DFT results

According to PBEsol+D3(BJ), GeSe₂ (germanium diselenide) (P3₁21, #152) has a hole mass (harmonic mean over directions) of 0.546 m_e.
According to SG4, Al₂Li₂SeTe₃ (C2, #5) has a hole mass (harmonic mean over directions) of 0.442 m_e.
According to DFT-r2SCAN, PbSbSe₂I (C2/m, #12) (at 4.5 GPa) has a hole mass (harmonic mean over directions) of 0.459 m_e.
According to DFT-r2SCAN, MgSr₂H₆ (P3̄m1, #164) (+1% uniaxial strain along [11-20]) (remark: doubtful) has a hole mass (harmonic mean over directions) of 0.550 m_e.
According to DFT-r2SCAN, YOF (yttrium oxyfluoride) (P6₃/mmc, #194) (remark: doubtful) has a hole mass (harmonic mean over directions) of 3.068 m_e.
According to DFT-r2SCAN, C₉H₇N₃ (P1̄, #2) (remark: doubtful) has a hole mass (harmonic mean over directions) of 4.494 m_e.
At the DFT-r2SCAN level, Zn₃Be₃Se₄Te₂ (P3m1, #156) shows a hole mass (harmonic mean over directions) of 0.354 m_e.
At the DFT-PBEsol level, wolframite-type magnesium tungstate (P2/c, #13) (+0.75% uniaxial strain along [100]) (remark: doubtful) shows a hole mass (harmonic mean over directions) of 2.413 m_e.
At the WC level, Rb₂Se₅ (C2/m, #12) (on the lattice of K2Se5) (remark: doubtful: the gap is so narrow that the bands may be inverted) shows a hole mass (harmonic mean over directions) of 0.406 m_e.
At the LAK level, GaIn₃Ge₄O₁₄ (R3̄m, #166) shows a hole mass (harmonic mean over directions) of 2.330 m_e.
At the HISS level, rhombohedral bismuth ferrite (-1% biaxial strain in the (11-20) plane) (remark: doubtful) shows a hole mass (harmonic mean over directions) of 2.025 m_e.
According to DFT-r2SCAN, 2H-zinc sulfide has a hole mass (harmonic mean over directions) of 0.497 m_e. When it is measured, the hole mass is 0.49 m_e (in the basal plane, top).
According to TASK, PbMoO₄ (lead molybdate) (I4₁/a, #88) (at 16 GPa) has a hole mass (harmonic mean over directions) of 0.984 m_e.
According to DFT-PBEsol, Ti₃Sr₂BaO₉ (P3̄m1, #164) (+2.4% uniaxial strain along [11-20]) (remark: doubtful: the result may have an error that comes from the set-up or the analysis) has a hole mass (harmonic mean over directions) of 1.178 m_e.
According to DFT (LDA), C₁₀H₄N₂S₂ (P1̄, #2) has a hole mass (harmonic mean over directions) of 1.802 m_e.
At the DFT-PBEsol level, Cd3MgZn2Se5Te (Cm) (+2.25% shear strain between [100] and [010]) shows a hole mass (harmonic mean over directions) of 0.216 m_e, an energy relative to the unstrained cell of 0.574 meV/atom and a shear stress of 0.304 GPa.
According to DFT-r2SCAN, Ba3HfTi2O9 (Amm2) (-2.25% biaxial strain in the (010) plane) has a hole mass (harmonic mean over directions) of 1.276 m_e and a mean in-plane stress, positive in tension of -8.364 GPa.
According to DFT-PBEsol, Mg₇PbS₆Se₂ (P3m1, #156) (on the lattice of CdMg7S6Se2) has a hole mass (harmonic mean over directions) of 3.238 m_e.
At the DFT-r2SCAN level, YBa₄SbS₈ (Cmmm, #65) (remark: doubtful) shows a hole mass (harmonic mean over directions) of 1.031 m_e.
According to DFT-r2SCAN, RhC₆N₆H₃ (P3̄1m, #162) (remark: doubtful) has a hole mass (harmonic mean over directions) of 2.840 m_e.
According to DFT-r2SCAN, NiLuLiGe (F4̄3m, #216) (on the lattice of LiLuNiSi) has a hole mass (harmonic mean over directions) of 0.285 m_e and a largest spin moment on one atom of 0.000 μB.
At the DFT-r2SCAN level, PdBa₂Se (R3̄m, #166) shows a hole mass (harmonic mean over directions) of 0.450 m_e, a shear modulus (Hill average) of 18.32 GPa, a Young's modulus (Hill average) of 46.62 GPa, an elastic constant C11 of 56.84 GPa and an elastic constant C12 of 19.78 GPa.
At the GLLB-SC level, ordered Ge₀.₅Si₀.₅O₂ (Fdd2, #43) (-1.5% uniaxial strain along [001]) shows a hole mass (harmonic mean over directions) of 2.432 m_e.
According to rVV10, C₁₈H₁₆Cl₂N₄Pd (P1̄, #2) (at 0.5 GPa) (remark: doubtful) has a hole mass (harmonic mean over directions) of 5.061 m_e.
At the r2SCAN+D3(BJ) level, SiCl₄ (silicon tetrachloride) (C2/c, #15) (remark: doubtful) shows a hole mass (harmonic mean over directions) of 3.733 m_e.
According to DFT-PBEsol, PbSO₃ (lead sulfite) (P2₁/m, #11) has a hole mass (harmonic mean over directions) of 2.897 m_e.
At the DFT-r2SCAN level, GaInBa₂O₅ (Cm, #8) (+1% biaxial strain in the (001) plane, other dimensions held) shows a hole mass (harmonic mean over directions) of 3.373 m_e, an energy relative to the unstrained cell of 1.953 meV/atom and a mean in-plane stress, positive in tension of 2.242 GPa.
According to DFT-r2SCAN, Au₄B₄TeSSe₆ (P1, #1) has a hole mass (harmonic mean over directions) of 0.343 m_e.
According to TASK, Cs4Au2AsP (Amm2) (-1.6% uniaxial strain along [100]) has a hole mass (harmonic mean over directions) of 1.172 m_e.
According to optB88-vdW, CaIrO3-type magnesium metagermanate has a hole mass (harmonic mean over directions) of 1.737 m_e.
At the DFT-PBEsol level, BiAgCa₂Te₄ (P2/m, #10) shows a hole mass (harmonic mean over directions) of 0.259 m_e, a shear modulus (Hill average) of 21.01 GPa, a Young's modulus (Hill average) of 54.88 GPa, a Poisson's ratio (Hill average) of 0.306 and a longitudinal speed of sound in a polycrystal of 3.467 km/s.
According to DFT-r2SCAN, BePb₅S₃Se₃ (P3m1, #156) has a hole mass (harmonic mean over directions) of 1.059 m_e.